Crystal, Symmetry, Case, Method, Cell volume per atom [Å^3/atom], expt.
ScSbO4, "C2/m, #12", -, PBEsol, 14, -
Ni2In-type dimagnesium silicide, -, -, LDA, 19, Mg2Si (Fm-3m): volume 21.34 Å³/atom (diffraction)
alpha-germanium(II) telluride, "R3m, #160", under biaxial strain of -1.6% in the (10-10) plane, LDA, 25, unstrained GeTe (Fm-3m): volume 26.81 Å³/atom (diffraction)
Zn3BaSi, "R3m, #160", -, r2SCAN, 23, -
TaRb3Te2Po2, "Fmm2, #42", -, r²SCAN+D3(BJ)-ATM, 44, -
Al7CuBa2, "P-4m2, #115", -, LDA, 22, -
TiWC2, "P31m, #157", -, PBEsol, 11, -
HgO (mercury monoxide), "P63mc, #186", -, r²SCAN+SOC, 17, HgO (Imm2): volume 16.13 Å³/atom (diffraction)
Si4C3Ge, I-42m, +1.6% uniaxial strain along [001], r2SCAN, 13, -
AlIn4As4Sb, "R3m, #160", -, HSE06, 29, -
body-centered tetragonal indium metal, -, -, PBEsol+D3(BJ), 24, volume 25.49 Å³/atom (diffraction)
Cd4MgSe5, "I-4, #82", -, PET-OMAD-S (machine-learned potential), 28, -
wurtzite cadmium(II) selenide, -, under biaxial strain of -0.5% in the (10-10) plane, PBEsol+D3(BJ), 27, unstrained CdSe (P63mc): volume 28.05 Å³/atom (diffraction)
K2NaLiZn2Se4, C222, -, optB88-vdW, 25, -
Ru2Sc3Al, "P4/mmm, #123", -, AM05, 17, -
SrRa3S4, "Cmmm, #65", -, r2SCAN, 34, -
L12 titanium trialuminide, -, -, SCAN+rVV10, 15, -
R-Nb2O5, C2/m, -, r2SCAN, 14, volume 14.64 Å³/atom (diffraction)
Sn2GeSi5, P3m1, -0.8% biaxial strain in the (0001) plane, OFR2, 23, -
SiSn, "Pmma, #51", external pressure of 2 GPa, r²SCAN0, 26, -
InAl5As6, "P-31m, #162", -1% strain applied along the [1-100] axis, HSE06, 19, -
ZrY2P3, "I4/mmm, #139", under biaxial strain of +0.5% in the (001) plane, r²SCAN+SOC, 21, -
Sn2CdPbSe4, "C2/m, #12", under biaxial strain of +3% in the (010) plane, PET-OMat-S (machine-learned potential), 28, -
In2Hf2N, "R-3m, #166", -, HSE06, 19, -